DFT results

SnCdSe2 [P4/mmm, #123] by r2SCAN (remark: without LO-TO splitting) → highest Γ-point phonon frequency 122 cm-1
ordered BaSe0.25Te0.75 [Cmmm, #65], (001) biaxial strain, ε∥ = +1.6%, ε⊥ = 0 by r2SCAN (remark: without LO-TO splitting) → highest Γ-point phonon frequency 117 cm-1
VNi8 [I4/mmm] by MACE-MPA-0 (machine-learned potential) (remark: without LO-TO splitting) → highest Γ-point phonon frequency 259 cm-1
Al2Pd [Fm-3m, #225], applied [110]–[001] shear of +6.75% by EAM (force field) (remark: without LO-TO splitting) → highest Γ-point phonon frequency 227 cm-1
AlN [R3m, #160] by r2SCAN (remark: without LO-TO splitting) → highest Γ-point phonon frequency 873 cm-1; vs expt.: AlN (F-43m): highest zone-centre phonon = 646 cm⁻¹ (film, infrared spectroscopic ellipsometry)
PdScSi [P-62m, #189] by MACE-MPA-0 (machine-learned potential) (remark: without LO-TO splitting) → highest Γ-point phonon frequency 323 cm-1
Cu2Pd3Ge [Cmmm, #65] by r2SCAN (remark: without LO-TO splitting) → highest Γ-point phonon frequency 217 cm-1
CuMgKS2 [P2/c, #13], at a pressure of 1.5 GPa by PET-OMat-S+D3(BJ) (machine-learned potential) (remark: doubtful; without LO-TO splitting) → highest Γ-point phonon frequency 424 cm-1
YRbSTe [R3m, #160], constrained to the CsYSTe lattice by r2SCAN (remark: without LO-TO splitting) → highest Γ-point phonon frequency 230 cm-1
La3MgO [Pm-3m, #221] by PET-OMAD-S (machine-learned potential) (remark: without LO-TO splitting) → highest Γ-point phonon frequency 246 cm-1
AuMo2C [P63/mmc, #194] by PBEsol (remark: without LO-TO splitting) → highest Γ-point phonon frequency 664 cm-1
GaCo4Y [F-43m, #216], uniaxially strained by -1% along [001] by HSE06 (remark: without LO-TO splitting) → highest Γ-point phonon frequency 307 cm-1
GaAl3N3Bi [P3m1, #156] by rVV10 (remark: without LO-TO splitting) → highest Γ-point phonon frequency 722 cm-1
K2NiF4-type ZnRb2F4 [I4/mmm, #139] by PBEsol (remark: without LO-TO splitting) → highest Γ-point phonon frequency 360 cm-1
Nb2Pt [P4/nmm] by r2SCAN (remark: without LO-TO splitting) → highest Γ-point phonon frequency 246 cm-1
PtSnS3Se [Cm, #8], +3% strain along [001], no Poisson relaxation by HSE06+D3(BJ) (remark: without LO-TO splitting) → highest Γ-point phonon frequency 340 cm-1
B2NP [P-4m2, #115], biaxial ε∥ = +1.6%, (001) plane by PBEsol (remark: without LO-TO splitting) → highest Γ-point phonon frequency 892 cm-1
K2GeClBr3 [Immm, #71], constrained to the Rb2GeClBr3 lattice by MACE-MPA-0 (machine-learned potential) (remark: without LO-TO splitting) → highest Γ-point phonon frequency 118 cm-1
Ag3Sb [Pmmn, #59], biaxial ε∥ = +2.25%, (010) plane by PBEsol (remark: without LO-TO splitting) → highest Γ-point phonon frequency 150 cm-1
Zn4CaTe5 [I-4m2, #119] by PBEsol (remark: without LO-TO splitting) → highest Γ-point phonon frequency 244 cm-1
Sn3SeS5 [R3, #146], uniaxially strained by -1.5% along [11-20] by r²SCAN+D3(BJ) (remark: without LO-TO splitting) → highest Γ-point phonon frequency 340 cm-1
C [R-3m, #166] by GFN1-xTB (tight binding) (remark: doubtful: the k-mesh, or the interpolation on it, may be too coarse; without LO-TO splitting) → highest Γ-point phonon frequency 1516 cm-1; vs expt.: C (diamond, Fd-3m): highest zone-centre phonon = 1332 cm⁻¹ (single crystal, Raman)
VBiSrBaO6 [R3, #146], constrained to the BaSrBiSbO6 lattice by PBEsol (remark: without LO-TO splitting) → highest Γ-point phonon frequency 738 cm-1
Zn7CaO8 [P3m1, #156], (10-10) biaxial strain, ε∥ = +2.25%, ε⊥ = 0 by PBEsol (remark: without LO-TO splitting) → highest Γ-point phonon frequency 514 cm-1